Simulation summary

- cubic Y₂MgSe₄ [Fd3̄m, no. 227]: HSE06 hybrid DFT calculated direct gap E_g^dir 2.17 eV
- Rb3VO4 [P21/m]: HSE06 hybrid DFT calculated direct gap E_g^dir 5.49 eV
- chalcopyrite CuBSe2 [I-42d]: HSE06 hybrid DFT calculated direct gap E_g^dir 2.37 eV
- cubic BaZrO3 [Pm-3m]: HSE06 hybrid DFT calculated direct gap E_g^dir 4.97 eV; vs expt.: smallest direct gap 4.86 eV (cubic perovskite, UV-visible transmittance)
- B1 RbF: HSE06 hybrid DFT calculated direct gap E_g^dir 7.78 eV; vs expt.: band gap 10.0 eV (approximate value)
- orthorhombic Li₂SeO₄ [Fddd, no. 70]: HSE06 hybrid DFT calculated direct gap E_g^dir 6.05 eV
- HgInGaS4 [I-4]: HSE06 hybrid DFT calculated direct gap E_g^dir 2.38 eV
- monoclinic AuOF [C2/c, no. 15]: HSE06 hybrid DFT calculated direct gap E_g^dir 2.60 eV
- Cs2Mg2(SO4)3 [P3]: HSE06 hybrid DFT calculated direct gap E_g^dir 6.05 eV
- inverse spinel Mg₂SnO₄ [Imma, no. 74]: HSE06 hybrid DFT calculated direct gap E_g^dir 4.52 eV
- Pb2AuBr5 [P21/c]: HSE06 hybrid DFT calculated direct gap E_g^dir 2.87 eV
- Rh(AsF6)F2 [P-1]: HSE06 hybrid DFT calculated direct gap E_g^dir 3.44 eV
- monoclinic LiAlO₂ [C2/c, no. 15]: r2SCAN meta-GGA calculated direct gap E_g^dir 7.28 eV
- cubic Ba₂ZrSnO₆ [Fm3̄m, no. 225]: HSE06 hybrid DFT calculated direct gap E_g^dir 5.89 eV; vs expt.: BaZr0.5Sn0.5O3 (alloy, Pm-3m): band gap 4.2 eV (UV-vis diffuse reflectance at room temperature)
- tetragonal GaAlSb₂ [P4̄m2, no. 115]: HSE06 hybrid DFT calculated direct gap E_g^dir 1.27 eV
- cubic CsSrH₃ [Pm3̄m, no. 221]: HSE06 hybrid DFT calculated direct gap E_g^dir 3.85 eV